First-principles data

Formula & Symmetry & System & experiment & Theory & Remark & Result \\
\hline
SnGe$_{6}$SeTe$_{6}$ & Cm, #8 & +3% uniaxial strain along [100] & - & PBEsol & - & mean electron mass 0.24 electron masses \\
LiPdO$_{6}$Cl & P312, #149 & - & - & PBE & without LO-TO splitting & top optical phonon 688 cm⁻¹ \\
In5PAs4 & I-4m2 & +1.5% uniaxial strain along [110] & - & r²SCAN & - & volume 28.1 Å³ per atom \\
Ba2MnIr4Ge4 & Cmcm & - & - & PBE & - & volume 21.0 Å³ per atom \\
boron nitride (BN) & - & 2D sheet, +1% biaxial strain in its plane & - & non-SCC DFTB+LJ (tight binding) & - & lowest optical phonon at the zone centre (negative if imaginary) 709.9 cm⁻¹ \\
WReO6 & Pmma & - & - & PBEsol & doubtful & energy of formation -1.96 eV per atom \\
chalcopyrite magnesium silicon phosphide & - & +1.6% uniaxial strain along [001], other dimensions held & - & PBEsol & doubtful & static permittivity 11.4 \\
SnRuSr$_2$O$_6$ & I4/m, no. 87 & +1.6% [001] uniaxial strain & - & PBEsol & - & mean transverse strain -0.487 % \\
CaF2-type cobalt disilicide & - & -2% uniaxial strain along [111] & - & PET-MAD-S 1.6 (machine-learned potential) & without LO-TO splitting & top optical phonon 323 cm⁻¹ \\
CdHgZn$_{6}$S$_{8}$ & P3m1, #156 & - & - & PBEsol & - & mean electron mass 0.16 electron masses \\
GeSi$_{3}$O$_{8}$ & C2, #5 & +1.2% uniaxial strain along [010] & - & PBEsol & - & energy relative to the unstrained cell 0.086 meV/atom; uniaxial stress, positive in tension 0.550 GPa \\
MgCdTi$_{2}$O$_{6}$ & R3, #146 & +2.4% uniaxial strain along [1-100], other dimensions held & - & PBE & - & mean distance to the nearest neighbour 1.947 Å; shortest distance from Cd to its first shell of neighbours 2.234 Å; longest distance from Cd to its first shell of neighbours 2.479 Å \\
BaLa$_{3}$As$_{3}$S & P$\bar{6}$m2, #187 & - & - & PBEsol & - & volume 33.8 Å³ per atom \\
Zr$_{3}$Ga$_{2}$ & P4/mbm, #127 & - & volume = 19.94 Å³/atom (diffraction) & PBEsol & - & volume 19.4 Å³ per atom \\
ZnCdPbO$_{3}$ & P4mm, #99 & at 6 GPa & - & rev-vdW-DF2 & - & volume 14.2 Å³ per atom \\
2H-tungsten diselenide & P6$_{3}$/mmc, #194 & +3.6% biaxial strain in the (0001) plane & - & GFN1-xTB (tight binding) & - & lowest optical phonon at the zone centre (negative if imaginary) 20.32 cm⁻¹ \\
CdCoO3 & P4/mmm & started as P4/mbm & - & LDA+U & - & density of states within about 0.4 eV of the Fermi level 0.450 states/eV per atom; spin polarisation near the Fermi level -53.57 %; largest spin moment on one atom 1.913 μB \\
FeNi & R$\bar{3}$m, #166 & - & FeNi (P4/mmm): volume = 11.49 Å³/atom (diffraction) & EAM (force field) & - & volume 11.2 Å³ per atom \\
PbLa$_{2}$TiO$_{6}$ & R$\bar{3}$, #148 & - & - & PBE & - & hole mass (harmonic mean over directions) 0.865 m_e; shear modulus (Hill average) 41.39 GPa; Young's modulus (Hill average) 108.1 GPa; elastic constant C11 196.6 GPa; elastic constant C12 93.91 GPa \\
Sn4PtS10 & P-3m1 & - & - & PET-OMAD-S (machine-learned potential) & doubtful: it includes the strain energy of another functional's geometry & energy of formation -0.43 eV per atom \\
Ge$_{7}$Si$_{3}$ & R3m, #160 & -2% uniaxial strain along [11-20] & - & PBEsol & - & volume 21.6 Å³ per atom \\
rock-salt TiN & Fm-3m & - & volume = 9.49 Å³/atom (diffraction) & AM05 & - & volume 9.3 Å³ per atom \\
Zn$_{2}$STe & P$\bar{4}$m2, #115 & -2.25% biaxial strain in the (110) plane & - & GLLB-SC & - & hole mass (harmonic mean over directions) 0.274 m_e \\
SiGe & R3m, #160 & - & - & GFN1-xTB (tight binding) & - & volume 23.1 Å³ per atom \\